Computed values

| compound | symmetry | case | observed | functional | remark | volume [Å³ per atom] |
|---|---|---|---|---|---|---|
| tetragonal Ba2SrCaCd | P4/mmm | - | - | vdW-DF-cx | - | 48.7 |
| tetragonal ordered Ca0.25Sr0.75S | P4/mmm | - | - | DFT (LDA) | - | 24.8 |
| rhombohedral BaIrZnIn | R3m | - | - | BLYP | - | 27.5 |
| K2SeS | P63mc | - | - | optPBE-vdW | - | 32.4 |
| orthorhombic Rh3Pd3Zn3InGa2 | Cmm2 | - | - | DFT-PBEsol | - | 14.1 |
| orthorhombic ordered Mg0.25Zn0.75O | Cmmm | ε_[100] = -2.4%, uniaxial | - | PET-MAD-S 1.6 (machine-learned potential) | - | 9.5 |
| monoclinic Hg6Se2Te3S | C2 | - | - | DFT-PBEsol | doubtful | 26.6 |
| tetragonal Ti2Au | I4/mmm | - | - | EAM (force field) | doubtful: it relaxed to a cell whose proportions differ from the given one's by over 8% | 18.0 |
| Ga2AlP2As | I-4m2 | -2.25% biaxial strain in the (001) plane | - | r²SCAN-L | - | 20.6 |
| hexagonal W2P3 | P63/mmc | - | - | DFT (LDA) | - | 15.3 |
| rhombohedral ordered PbS0.6Se0.4 | R-3m | ε_[0001] = -1.5%, uniaxial | - | r²SCAN+rVV10 | - | 27.2 |
| rhombohedral ordered In0.4Al0.6P | R3m | - | - | DFT-r2SCAN | - | 22.5 |
| Nb2TiC3 | Immm | - | - | DFT-HSE06 | - | 10.7 |
| triclinic NO2 | P-1 | - | NO2 (P21/c): volume = 13.54 Å³/atom (228 K, diffraction) | SevenNet-l3i5+D3(BJ) (machine-learned potential) | - | 13.1 |
| face-centered cubic Pt | - | (111) in-plane biaxial strain of +2.25% | unstrained Pt (Fm-3m): volume = 15.09 Å³/atom (diffraction) | MEAM (force field) | - | 15.3 |
| tetragonal MgCN2 | I-42d | - | - | DFT-PBEsol | - | 13.8 |
| orthorhombic CsNa2Bi | Pmmn | - | - | DFT-r2SCAN | - | 41.2 |
| orthorhombic NaH2N | Pmmn | - | NaH2N (Fddd): volume = 11.79 Å³/atom (diffraction) | DFT-r2SCAN | - | 9.4 |
| orthorhombic MgTiN2 | Pnma | - | - | DFT-PBEsol | - | 11.3 |
| rhombohedral Zr3V3Au2 | R32 | - | - | r²SCAN+D3(BJ) | - | 17.3 |
| RbScZnCl6 | P312 | - | - | DFT-r2SCAN | - | 29.4 |
| monoclinic Al3InN2PAs | Cm | - | - | DFT-HSE06 | - | 16.6 |
| trigonal MoCo2Au2 | P-3m1 | - | - | DFT-PBEsol | - | 14.2 |
| L10 MnPd | - | ε_[110] = -1.5%, uniaxial | unstrained MnPd (P4/mmm): volume = 14.84 Å³/atom (diffraction) | DFT-r2SCAN | - | 14.9 |